α-MgH2 in P4_2/mnm was studied in GW (G0W0 from HSE06), where its computed band gap equals 6.56 eV. NaLi2PO4 in Cmc2_1 was studied in HSE06, where its computed band gap equals 7.13 eV. Within HSE06, Na2DyScSe4 in R-3m (remark: 4f levels left out) is found to have a computed band gap of 2.33 eV. Within HSE06, NbI2BrCl in Pmmm is found to have a computed band gap of 0.64 eV. As measured, RbTaN2 (Pbca) has a band gap of 2.5 eV (powder, diffuse reflectance). Within r2SCAN, RbTaN2 in R-3m is found to have a computed band gap of 1.33 eV. Within HSE06, Tm2LuScO6 in R3 (remark: 4f levels left out) is found to have a computed band gap of 6.27 eV. Ra2BaBr6 in I4/mmm was studied in HSE06, where its computed band gap equals 5.57 eV. Ca2NiReO6 in P21/c was studied in r2SCAN, where its computed band gap equals 0.00 eV.